Computed values

CrO(PO4) (P4/n) / r2SCAN+rVV10 / bulk elastic modulus: 55 GPa
natisite-type TiNa2GeO5 / DFT-r2SCAN / cell volume per atom: 13 Å3/atom [measured: volume 13.74 Å³/atom (diffraction)]
Ga8O18B4 (Cm) / r2SCAN with independent particles and HSE06's gap, at long wavelengths / long-wavelength birefringence in the independent-particle approximation: 0.042 / static refractive index in the independent-particle approximation: 1.68
CdAg2GeTe2Se2 (C2), temperature: 300 / Boltzmann equation in the hybrid HSE06 / direction-averaged lattice thermal conductivity κ_lat at 300 K from the HSE06 phonon BTE: 0.955 W/m·K / smallest principal value of the HSE06 BTE lattice thermal conductivity tensor at 300 K: 0.84 W/m·K / κL,max/κL,min at 300 K (HSE06, BTE): 1.23 / mean frequency-normalised phonon linewidth at 300 K from HSE06 Boltzmann transport: 5.95 % / κC/(κP + κC) at 300 K (phonon BTE, HSE06): 10.19 %
BaSiN2 (Cmce) / DFT-r2SCAN / lattice thermal conductivity along the most conductive direction at 300 K (r2SCAN): 9.96 W/m·K
IrGd6O12 (R-3) / DFT-HSE06 / computed minimum vertical gap between the valence and conduction bands: 2.10 eV / computed Eg^SOC: 1.88 eV
Ni5Sc12Sb (Immm) / DFT-r2SCAN / theoretical density: 4.47 g cm⁻³ / energy relative to the most stable decomposition products: -5 meV/atom / crystal binding energy relative to isolated atoms: 4.55 eV per atom / total DOS at the Fermi energy: 0.78 per eV per atom
Ga2Co3Mn3 (Pmmm) / r2SCAN+DMFT at 600 K with a fixed double counting, paramagnetic, with an assumed rate for phonons / dc resistivity ρ at T = 600 K (DMFT): 124.3 μΩ-cm / paramagnetic DMFT Seebeck coefficient at 600 K: 7 uV/K